First-principles data

With DFT-r2SCAN, we obtain for SiSe$_{2}$ (No. 43) a calculated bandgap of 2.63 eV. Experimentally, SiSe2 (phase not stated) has a band gap of 2.4 eV. Calculations on Hf$_{3}$TiCN$_{3}$ (No. 71) with DFT-HSE06 yield an electronic density of states near the Fermi level (within about 0.2 eV) of 0.243 states/eV per atom. With DFT-r2SCAN, we obtain for Pt$_{2}$CuAl$_{3}$ (No. 123) an electronic density of states near the Fermi level (within about 0.4 eV) of 0.272 states/eV per atom and a max. Γ phonon freq. (computed cell) of 343.6 cm-1. Calculations on LiIBr2 (P6_3/mmc) with HISS yield an elastic tensor component C$_{44}$ of -0.85 GPa. With DFT-HSE06, we obtain for Zr$_{2}$Si$_{3}$C$_{4}$Ge (No. 160) (at 6 GPa) a V/N of 14.0 Å^3/atom. Calculations on HfZr$_{3}$Se$_{6}$Te$_{2}$ (No. 156) with r2SCAN+D3(BJ) yield a lowest zone-centre optic mode frequency (negative when imaginary) of 15.65 cm-1. With optB88-vdW, we obtain for Mo$_{2}$Si$_{3}$C$_{5}$ (No. 160) (-1% uniaxial strain along [0001]) an electronic density of states near the Fermi level (within about 0.2 eV) of 0.335 states/eV per atom. Calculations on HfAuAgZn (No. 216) (on the lattice of HfAuCuZn) with DFT-HSE06 yield a lowest zone-centre optic mode frequency (negative when imaginary) of 118.3 cm-1. Calculations on Pb$_{5}$C$_{2}$Ge$_{3}$ (No. 8) with DFT-r2SCAN (remark: without LO-TO splitting) yield a highest optical phonon frequency at Γ of 473 cm-1. Calculations on ZnIn$_{2}$S$_{2}$Se$_{2}$ (No. 1) (at 8 GPa) with DFT-HSE06 yield a V/N of 22.2 Å^3/atom. With r2SCAN+SOC, we obtain for VPtGe (No. 11) (+4.5% biaxial strain in the (100) plane, other dimensions held) an electronic density of states near the Fermi level (within about 0.2 eV) of 0.595 states/eV per atom. With DFT-r2SCAN, we obtain for MoIrGe (No. 216) (on the lattice of TiIrGe) an average nearest-neighbor distance of 2.564 Å and a mean distance between the molybdenum site and the 4 closest atoms of 2.564 Å. Calculations on Sr$_{2}$CaAl (No. 99) with DFT-PBEsol yield a K$_{0}$ of 20 GPa. With BLYP, we obtain for Co$_{2}$FeGa (No. 123) (on the lattice of Co2FeAl) a calculated bandgap of 0.00 eV. Experimentally, unstrained Co2FeGa (Fm-3m) has a band gap of 0 eV (metallic, no gap). With OFR2, we obtain for RuGaGe (No. 216) a V/N of 16.5 Å^3/atom. With DFT-r2SCAN, we obtain for Sr2Ir3Ag (R-3m) a ρ × λ parallel to the c axis of 39.14 10⁻¹⁶ Ω m². Calculations on CuHg$_{2}$InTeS$_{3}$ (No. 1) with HISS+SOC yield a calculated direct band gap of 1.049 eV and a harmonic average of the effective mass of holes over crystal directions of 0.262 m_e. With MACE-MPA-0 (machine-learned potential), we obtain for RbCl$_{2}$ (No. 139) a V/N of 38.3 Å^3/atom. With PBEsol+SOC, we obtain for Fr$_{2}$CuF$_{5}$ (No. 123) an electronic density of states near the Fermi level (within about 0.2 eV) of 0.453 states/eV per atom, a highest spin moment of any atom of 0.502 Bohr magnetons and a largest absolute orbital contribution to an atom's magnetic moment of 0.065 Bohr magnetons. With DFT-HSE06, we obtain for Sr$_{2}$AlVO$_{6}$ (No. 225) (remark: doubtful) an electron effective mass of 1.26 m_e. Calculations on NiB (Pnma) with DFT-r2SCAN yield a transverse elastic wave velocity in the polycrystal of 4.109 km s⁻¹ and a θ$_{D}$^el of 685.8 K. Calculations on NaLi$_{2}$TaSSe$_{3}$ (No. 8) with DFT-r2SCAN yield a density of 2.959 g/cc, an average nearest-neighbor distance of 2.443 Å, a lattice constant a of 8.960 Å, a length of lattice vector b of 8.687 Å, a cell length c of 7.025 Å and a β (conventional cell) of 92.28 deg. With PET-OMAD-S (machine-learned potential), we obtain for cubic CaF$_{2}$ (started as Immm) a Poisson's ratio ν$_{H}$ in the Hill approximation of 0.277, an isotropic aggregate V$_{P}$ of 6.567 km s⁻¹, a transverse elastic wave velocity in the polycrystal of 3.649 km s⁻¹ and a θ$_{D}$^el of 511.2 K. Experiment gives it a Poisson's ratio of 0.28 (fluorite), a longitudinal speed of sound of 6.674 km/s (fluorite, 295.5 K, Hill average of single-crystal constants, pulse ultrasonic), a transverse speed of sound of 3.62 km/s (fluorite, isotropic polycrystalline average) and a Debye temperature of 474 K (fluorite, calorimetric). Calculations on Heusler TiCo$_{2}$Al (+1.2% biaxial strain in the (001) plane) with DFT-r2SCAN yield a lowest zone-centre optic mode frequency (negative when imaginary) of 226.7 cm-1.